An ultrathin sheet of CoC$_{2}$N$_{2}$S$_{2}$ (+3% uniaxial strain in its plane, at right angles to a shortest lattice vector) was studied in DFT (PBE), where its total magnetic moment per atom equals 0.14 Bohr magnetons per atom.
Within DFT (PBEsol), Fe5Co3Pt2 [P4/mmm] (-2% biaxial strain in the (001) plane) is found to have a total magnetic moment per atom of 1.93 Bohr magnetons per atom.
rhombohedral NiF$_{3}$ [No. 167] was studied in WC, where its total magnetic moment per atom equals 0.25 Bohr magnetons per atom.
CoNiSi [No. 216] was studied in DFT-LDA, where its total magnetic moment per atom equals 0.26 Bohr magnetons per atom.
Within PW91, Fe13Mn3 [P4/mmm] is found to have a total magnetic moment per atom of 1.91 Bohr magnetons per atom.
Within r2SCAN meta-GGA, CrS2BiO8 [Aem2] is found to have a total magnetic moment per atom of 0.08 Bohr magnetons per atom.
L11 CoPt [No. 166] was studied in DFT (PBEsol), where its total magnetic moment per atom equals 1.07 Bohr magnetons per atom. As measured, CoPt (P4/mmm) has a saturation moment per atom of 1.2 μB (magnetization).
An ultrathin sheet of Hf$_{2}$VSe$_{6}$ was studied in r2SCAN meta-GGA, where its total magnetic moment per atom equals 0.14 Bohr magnetons per atom.
KTiHf$_{2}$O$_{6}$ [No. 38] was studied in SCAN, where its total magnetic moment per atom equals 0.10 Bohr magnetons per atom.
MnRhCd$_{2}$ [No. 225] was studied in r2SCAN meta-GGA, where its total magnetic moment per atom equals 1.03 Bohr magnetons per atom.
Ca6MnFe3O12 [C2] was studied in r2SCAN meta-GGA, where its total magnetic moment per atom equals 0.04 Bohr magnetons per atom.
Within DFT-LDA, PbRuO3 [Pm-3m] (remark: doubtful) is found to have a total magnetic moment per atom of 0.23 Bohr magnetons per atom.
MnNiAl [No. 194] (+2% uniaxial strain along [1-100]) was studied in revPBE, where its total magnetic moment per atom equals 1.09 Bohr magnetons per atom.
Within AM05, MgCoO$_{2}$ [No. 47] (+2% biaxial strain in the (100) plane) is found to have a total magnetic moment per atom of 0.00 Bohr magnetons per atom.
Within SCAN, CoZnO2 [P3m1] is found to have a total magnetic moment per atom of 0.75 Bohr magnetons per atom.
Within DFT-LDA, Fe$_{5}$Co$_{3}$Mn$_{2}$ [No. 123] is found to have a total magnetic moment per atom of 1.85 Bohr magnetons per atom.
Within DFT (PBE), Fe$_{2}$IrPd [No. 123] (-1.6% biaxial strain in the (001) plane) is found to have a total magnetic moment per atom of 0.00 Bohr magnetons per atom.
Within DFT-LDA, spinel CuCrTiS$_{4}$ [No. 74] (+0.5% biaxial strain in the (100) plane) is found to have a total magnetic moment per atom of 0.42 Bohr magnetons per atom.
Fe2GeO4 [Fd-3m] was studied in r2SCAN meta-GGA, where its total magnetic moment per atom equals 1.14 Bohr magnetons per atom.
Within DFT (PBEsol), Mg$_{2}$LaCo$_{9}$ [No. 166] (remark: doubtful) is found to have a total magnetic moment per atom of 1.03 Bohr magnetons per atom.
Within HSE06 hybrid DFT, BiMnO$_{3}$ [No. 12] is found to have a total magnetic moment per atom of 0.00 Bohr magnetons per atom. When BiMnO3 (monoclinic distorted perovskite, C2/c) is measured, the saturation moment per atom is 0.784 μB (magnetization).
Rb$_{3}$Fe$_{2}$ZnF$_{9}$ [No. 194] was studied in r2SCAN meta-GGA, where its total magnetic moment per atom equals 0.53 Bohr magnetons per atom.
Within DFT (PBE), alpha-MnTe [P63/mmc] (+0.8% biaxial strain in the (0001) plane) is found to have a total magnetic moment per atom of 0.00 Bohr magnetons per atom.
Nb$_{3}$Cr$_{2}$N$_{5}$ [No. 12] (+2.4% biaxial strain in the (100) plane) was studied in DFT (PBE), where its total magnetic moment per atom equals 0.51 Bohr magnetons per atom.